Compound & Space group & Case & lab value & Method & Remark & Result \\
\hline
AlB2-type CrB$_{2}$ & P6/mmm & - & ordered moment 0.5 μB (hexagonal C32 (AlB2-type), single crystal, for Cr, neutron scattering) & r2SCAN meta-GGA & - & density of states within about 0.4 eV of the Fermi level 0.396 states/eV per atom; spin polarisation near the Fermi level 63.10 %; largest spin moment on one atom 2.060 μB \\
GeSbTe$_{3}$ & - & S atom occupying a Te lattice site ($\mathrm{S_{Te}}$) (next to 1 Ge and 2 Sb) in a sheet, 16.7% S doping & - & DFT-LDA & - & density of states within about 0.4 eV of the Fermi level 0.489 states/eV per atom \\
VAgGa & P4/nmm & Ti atom occupying a vanadium lattice site ($\mathrm{Ti_{V}}$), 1/8 substitution & - & GAM & - & density of states within about 0.4 eV of the Fermi level 0.533 states/eV per atom \\
Ta$_{2}$NbV$_{2}$N$_{5}$ & P3m1 & W atom occupying a vanadium lattice site ($\mathrm{W_{V}}$) (site 1 of 2), 1/8 substitution & - & DFT (PBEsol) & - & density of states within about 0.4 eV of the Fermi level 0.120 states/eV per atom \\
TaW3Se7Te & P3m1 & - & - & rVV10 & - & density of states within about 0.4 eV of the Fermi level 0.275 states/eV per atom \\
Mn$_{7}$InN$_{2}$ & P4/mmm & - & - & r2SCAN meta-GGA & - & density of states within about 0.4 eV of the Fermi level 0.538 states/eV per atom; spin polarisation near the Fermi level -45.81 %; largest spin moment on one atom 3.801 μB \\
Cu$_{4}$In$_{3}$Sn & Pmm2 & neutral missing Cu atom ($\mathrm{v_{Cu}}$) (next to 2 Cu, 3 In and 4 Sn), 32-atom supercell & - & r2SCAN+SOC & - & density of states within about 0.4 eV of the Fermi level 0.318 states/eV per atom \\
Mo4AlSi3Ge4 & Imm2 & - & - & HSE06 hybrid DFT & - & density of states within about 0.4 eV of the Fermi level 0.262 states/eV per atom \\
Ir$_{3}$Rh$_{5}$ & Pmm2 & - & - & BLYP & - & density of states within about 0.4 eV of the Fermi level 1.204 states/eV per atom \\
Sc2Pd9Te & P4/mmm & - & - & r2SCAN meta-GGA & - & density of states within about 0.4 eV of the Fermi level 0.600 states/eV per atom \\
Mn$_{3}$Sn & P6$_{3}$/mmc & - & ordered moment 3 μB (for Mn, by neutron diffraction) & DFT (PBEsol) & - & density of states within about 0.4 eV of the Fermi level 1.248 states/eV per atom; spin polarisation near the Fermi level 30.04 %; largest spin moment on one atom 1.658 μB \\
La$_{2}$NbIr$_{4}$Ge$_{3}$ & P$\bar{4}$m2 & - & - & N12 & - & density of states within about 0.4 eV of the Fermi level 0.658 states/eV per atom \\
Mn3Cr2Fe3Co3Si5 & R3m & - & - & DFT-LDA & doubtful & density of states within about 0.4 eV of the Fermi level 0.764 states/eV per atom; spin polarisation near the Fermi level 50.93 %; largest spin moment on one atom 2.265 μB \\
TaRe3S4Te4 & R3m & In substituting for Ta, 1 in 4 & - & DFT (PBEsol) & - & density of states within about 0.4 eV of the Fermi level 0.398 states/eV per atom \\
ZrCoZn4 & Pmma & Cu substituting for Co, 25% Cu & - & HSE06 hybrid DFT & - & density of states within about 0.4 eV of the Fermi level 0.345 states/eV per atom \\
WSi$_{5}$C$_{6}$ & Pmm2 & neutral missing W atom ($\mathrm{v_{W}}$), 48-atom supercell & - & HSE06 hybrid DFT & - & density of states within about 0.4 eV of the Fermi level 0.136 states/eV per atom \\
Zr$_{2}$TiGa$_{2}$ & C2/m & - & - & r2SCAN meta-GGA & - & density of states within about 0.4 eV of the Fermi level 0.860 states/eV per atom \\
Ta4V3 & P6/mmm & neutral Ta vacancy (15-fold site), 28-atom cell & - & HSEsol & - & density of states within about 0.4 eV of the Fermi level 0.737 states/eV per atom \\
AuCu$_{4}$ & Immm & - & - & HISS & - & density of states within about 0.4 eV of the Fermi level 0.211 states/eV per atom \\
Hf$_{2}$Ni$_{2}$Si$_{3}$ & P2$_{1}$/m & As atom occupying a Si lattice site ($\mathrm{As_{Si}}$) (3-fold site), 1/12 substitution & - & r2SCAN+SOC & - & density of states within about 0.4 eV of the Fermi level 0.398 states/eV per atom \\
Cu$_{3}$InO$_{6}$ & C2/m & Au atom occupying a Cu lattice site ($\mathrm{Au_{Cu}}$) (4-fold site), 1/9 substitution & - & BLYP & - & density of states within about 0.4 eV of the Fermi level 0.654 states/eV per atom \\
Pd$_{12}$SnBiAs$_{2}$ & P2/m & - & - & r2SCAN meta-GGA & - & density of states within about 0.4 eV of the Fermi level 0.524 states/eV per atom \\
eta-Ti$_{4}$Cu$_{2}$O & - & Zr atom occupying a Ti lattice site ($\mathrm{Zr_{Ti}}$) (6-fold site), 1/16 substitution & - & r2SCAN meta-GGA & - & density of states within about 0.4 eV of the Fermi level 0.623 states/eV per atom; spin polarisation near the Fermi level -19.90 %; net spin moment of the cell 8.524 μB; largest spin moment on one atom 0.418 μB \\
CuAl$_{2}$O$_{4}$ spinel & - & Cl atom occupying an O lattice site ($\mathrm{Cl_{O}}$), 1/16 substitution & - & DFT (PBEsol) & - & density of states within about 0.4 eV of the Fermi level 0.445 states/eV per atom; spin polarisation near the Fermi level -58.41 %; net spin moment of the cell 3 μB; largest spin moment on one atom 0.557 μB \\